We ran r2SCAN meta-GGA on HfWN₂ (P-6m2) and found that its a-axis lattice constant is 2.945 Å, its cell parameter along the c axis is 5.766 Å, its mass density is 14.97 g/cm^3, its average nearest-neighbor distance is 2.186 Å, its shortest N–X distance (X in the first shell) is 2.140 Å and its largest N–ligand distance in the first coordination shell is 2.601 Å.

We ran rev-vdW-DF2 on SiC (R3m) and found that its formation energy from the elements is 0.48 eV per atom. When SiC (phase not stated) is measured, the formation enthalpy is -66.2 kJ/mol, or -0.343 eV/atom (298 K).

We ran PBE+D3(BJ) on ReSeTe (P3m1) and found that its volume per atom is 21.2 Å³ per atom.

When HfTi₃O₈ (Cm) (strained +3.6% in shear between [001] and [010]) is calculated with DFT (PBEsol), the strain energy is 2.374 meV atom⁻¹ and the τ_shear is 1.701 GPa.

When CuFeSe2O8 (C2/m) is calculated with r2SCAN meta-GGA, the net magnetization is 0.00 μ_B/atom.

We ran HSE06@PBE on La₂PbS₄ (I-42d) (+3% uniaxial deformation along [110]) and found that its calculated electronic band gap is 3.12 eV.

When cubic Laves phase NaAu₂ (under 5 GPa pressure) is calculated with PET-MAD-S 1.6 (machine-learned potential), the volume per atom is 19.2 Å³ per atom. In experiments on NaAu2 (Fd-3m) at ambient pressure, the volume is 20.16 Å³/atom (diffraction).

When Co5PdNi (Cm) (+1% biaxial strain in the (001) plane) is calculated with EAM (force field), the strain energy is 1.092 meV atom⁻¹ and the avg. in-plane stress (+ = tension) is 1.465 GPa.

We ran DFT (PBEsol) on Mg2HfGeO6 (R3) (at 4 GPa) and found that its volume per atom is 10.3 Å³ per atom.

We ran PET-OMat-S (machine-learned potential) on YScIn₂N₄ (Pmm2) (+1.6% uniaxial deformation along [100]) and found that its strain energy is 2.861 meV atom⁻¹ and its applied uniaxial stress (σ > 0 for tension) is 4.312 GPa.

We ran MACE-MPA-0 (machine-learned potential) on tetragonal WO₃ (P4/nmm) (biaxial ε_∥ = -4.5%, (110) plane) (remark: doubtful) and found that its lowest zone-center optical phonon frequency (negative if imaginary) is -221.0 1/cm.

We ran MACE-MPA-0 (machine-learned potential) on Mg3CdSnSiO8 (R3m) and found that its formation energy from the elements is -2.34 eV per atom.

When Ho2FeC4 (Ibam) is calculated with DFT (PBE), the formation energy from the elements is -0.31 eV per atom.

When Nb3W3Co6Ni (Cm) is calculated with DFT-LDA, the N(E) within ~0.4 eV of E_F is 1.127 states/eV per atom.

We ran GW (G0W0@PBE) on ε-GaSe and found that its calculated electronic band gap is 1.71 eV. Experimentally, it has a band gap of 2.0 eV (300 K).

When Ag₄Cu₅Sn₂Sb (Cm) (biaxial ε_∥ = -3%, (001) plane) is calculated with DFT (PBEsol), the volume per atom is 15.7 Å³ per atom.

We ran PBE+D3(BJ) on MgCu₂SnS₄ (I-4) (+1.5% axial strain along [001] at fixed cross-section) and found that its calculated electronic band gap is 0.50 eV. When MgCu2SnS4 (I-4) is measured, the band gap is 1.55 eV (film, optical absorption).

When InBNSb (P3m1) (biaxial ε_∥ = +2.4%, (0001) plane) is calculated with r2SCAN meta-GGA, the volume per atom is 18.1 Å³ per atom.

We ran RPBE on Heusler Co₂VSi and found that its net magnetization is 0.74 μ_B/atom.

When Cs₂CdPbBr₆ (Fm-3m) (biaxial ε_∥ = +1%, (001) plane) is calculated with DFT (PBE), the direction-averaged hole mass m_h (harmonic mean) is 0.508 m₀.

We ran HSE06 hybrid DFT on Sc2RuFeO6 (C2/m) and found that its maximum local spin moment is 4.047 μ_B.

When BaCaRuO₄ (I4mm) is calculated with HSE06 hybrid DFT, the maximum local spin moment is 1.134 μ_B.

When TiWO₅ (Amm2) is calculated with DFT (PBE), the volume per atom is 13.3 Å³ per atom.

When Hf₄Si₃Ge (Cmmm) is calculated with PET-OMAD-S (machine-learned potential), the volume per atom is 17.5 Å³ per atom.